First-principles data

formula & symmetry & case & functional & result & experiment \\
\hline
C$_2$H$_3$AuClN & P2$_1$/m, No. 11 & - & M08-SO & calculated direct gap E$_g$,dir 7.131 eV & - \\
AlN & F-43m & at 12 GPa & GW (G0W0 from HSE06) & calculated direct gap E$_g$,dir 7.038 eV & AlN (F-43m): smallest direct gap 5.93 eV (film, spectroscopic ellipsometry) \\
Cl$_{10}$H$_6$Pb$_4$Si$_4$ & P$\bar{1}$, No. 2 & - & rVV10 & calculated direct gap E$_g$,dir 1.897 eV & - \\
Ag$_3$AsK$_3$Sb & R3m, No. 160 & 6 GPa & HSE & calculated direct gap E$_g$,dir 1.460 eV; median of the optical transition energies 3.636 eV & - \\